DFT results

cubic BaZrO3 (space group Pm-3m) by PBE -> elastic stiffness constant C44 87.50 GPa, Voigt-Reuss-Hill Poisson ratio ν_VRH 0.238, polycrystalline longitudinal sound velocity 6.773 km/s, polycrystalline transverse sound velocity 3.971 km/s, Debye temperature from elastic constants 527.5 K; vs measured: Poisson's ratio 0.31, Debye temperature 544 K (from elastic constants, ultrasonic pulse echo)
Ag6InAu (space group P4/mmm) by PBEsol -> formation enthalpy -0.1 eV atom⁻¹
δ3-MoN by PBEsol -> atomic volume 10 Å^3/atom; vs measured: volume 10.01 Å³/atom (diffraction)
TiVO₄ (space group Pc, #7), (001) plane strained biaxially by +1.5% by PET-OMat-S (machine-learned potential) -> atomic volume 11 Å^3/atom
HfSSe (space group P3m1, #156), (0001) plane strained biaxially by -2.4% by optB88-vdW -> strain energy 13.84 meV per atom, avg. in-plane stress (+ = tension) -3.962 GPa
GeHf3O8 (space group Pmmm) by PBE -> atomic volume 12 Å^3/atom
ordered W₀.₅Mo₀.₅O₃ (space group Pm, #6) by rev-vdW-DF2 -> atomic volume 13 Å^3/atom
LiAg₂MnO₃ (space group P4₂/mnm, #136) by PBE+U -> net magnetic moment μ 0.0 μB/atom
Ge₂Sb₂SeTe₄ (space group Cm, #8) by PET-OMat-S (machine-learned potential) -> atomic volume 32 Å^3/atom
ordered Ge₀.₇₅Si₀.₂₅ (space group P3m1, #156) by PBEsol (remark: without LO-TO splitting) -> maximum zone-center phonon frequency (no LO-TO splitting) 397 1/cm
Zn4GeSiO8 (space group I-4), +1.5% uniaxial strain along [001] by PBEsol -> average electron effective mass 0.29 m0
WSe₂, two-dimensional structure by SevenNet-0 (machine-learned potential) -> formation enthalpy -0.6 eV atom⁻¹
MoCoSi₂ (space group P4/mmm, #123) by r2SCAN (remark: doubtful: it includes the strain energy of another functional's geometry) -> formation enthalpy -0.1 eV atom⁻¹
ordered EuSe₀.₅Te₀.₅ (space group R3̄m, #166), (0001) plane strained biaxially by +0.8% by PBE -> lattice strain perpendicular to the (0001) planes -0.678 %
ordered In₀.₇₅Al₀.₂₅N (space group R3m, #160), (0001) plane strained biaxially by -0.8% by PBE -> lattice strain perpendicular to the (0001) planes 0.442 %
PdCuCoSn (space group F-43m), at 5 GPa by PBEsol -> atomic volume 14 Å^3/atom
AlSe, two-dimensional structure by HSE06@PBE -> calculated electronic band gap 2.3 eV
LiScBr₄ (space group Cmmm, #65) by SevenNet-0+D3(BJ) (machine-learned potential) (remark: without LO-TO splitting) -> maximum zone-center phonon frequency (no LO-TO splitting) 262 1/cm
CdSnS₂ (space group R3m, #160) by PET-OMAD-S+D3(BJ) (machine-learned potential) -> G_VRH 11.34 GPa, Young's modulus (Voigt–Reuss–Hill average) 30.48 GPa, elastic stiffness constant C11 50.01 GPa, elastic stiffness constant C12 26.36 GPa, elastic stiffness constant C13 23.75 GPa, elastic stiffness constant C33 45.68 GPa
MoSSe, two-dimensional structure, ε_biax = -1% in plane by rSCAN -> calculated electronic band gap 1.7 eV
L12 Ni₃Mn (space group Pm3̄m, #221) by PBEsol -> N(E) within ~0.2 eV of EF 1.122 states/eV per atom, spin polarization near the Fermi level 10.19 %, highest spin moment of any atom 3.060 μB; vs measured: ordered moment 3.2 μB (for Mn, ordered alloy)
ordered InP₀.₅As₀.₅ (space group F4̄3m, #216) by PBEsol -> atomic volume 27 Å^3/atom
Ti₄Al₃Ru (space group Im3̄m, #229) by r2SCAN -> N(E) within ~0.2 eV of EF 0.607 states/eV per atom, spin polarization near the Fermi level 33.38 %, highest spin moment of any atom 0.549 μB
In₂AlAs₃ (space group P3̄m1, #164) by PBE -> N(E) within ~0.2 eV of EF 0.546 states/eV per atom
wurtzite AlN, (0001) plane strained biaxially by -0.5% by GW (G0W0 from PBE) -> calculated electronic band gap 5.8 eV; vs measured: unstrained AlN (2H, P63mc): band gap 6.2 eV (direct)
TiO₂ (space group Fd3̄m, #227), (110) plane strained biaxially by -0.75% by PBEsol -> strain energy 0.841 meV per atom, avg. in-plane stress (+ = tension) -0.668 GPa
Hf4SnPtS12, sheet by SCAN -> electron affinity χ 5.0 eV
GdPd₃ (space group Pm3̄m, #221), (110) plane strained biaxially by +0.8% by r2SCAN (remark: doubtful) -> N(E) within ~0.2 eV of EF 0.335 states/eV per atom, spin polarization near the Fermi level -1.64 %
CsRbGe₂Cl₆ (space group Pm, #6), +1.6% uniaxial deformation along [100], cell otherwise fixed by PBEsol -> strain energy -0.142 meV per atom, axial stress under uniaxial loading (tensile positive) 0.306 GPa
Y₂InN₃ (space group P3̄m1, #164), at p = 10 GPa by r2SCAN -> bulk modulus B 215 GPa
ZrMoN₂ (space group P6̄m2, #187) by PBEsol -> N(E) within ~0.2 eV of EF 0.417 states/eV per atom, Fermi velocity averaged over the Fermi surface 4.782 10⁵ m/s, G_VRH 69.79 GPa, Young's modulus (Voigt–Reuss–Hill average) 191.7 GPa, elastic stiffness constant C11 335.1 GPa, elastic stiffness constant C12 269.3 GPa
LiScO₂ (space group P4₁2₁2, #92) by r2SCAN -> atomic volume 13 Å^3/atom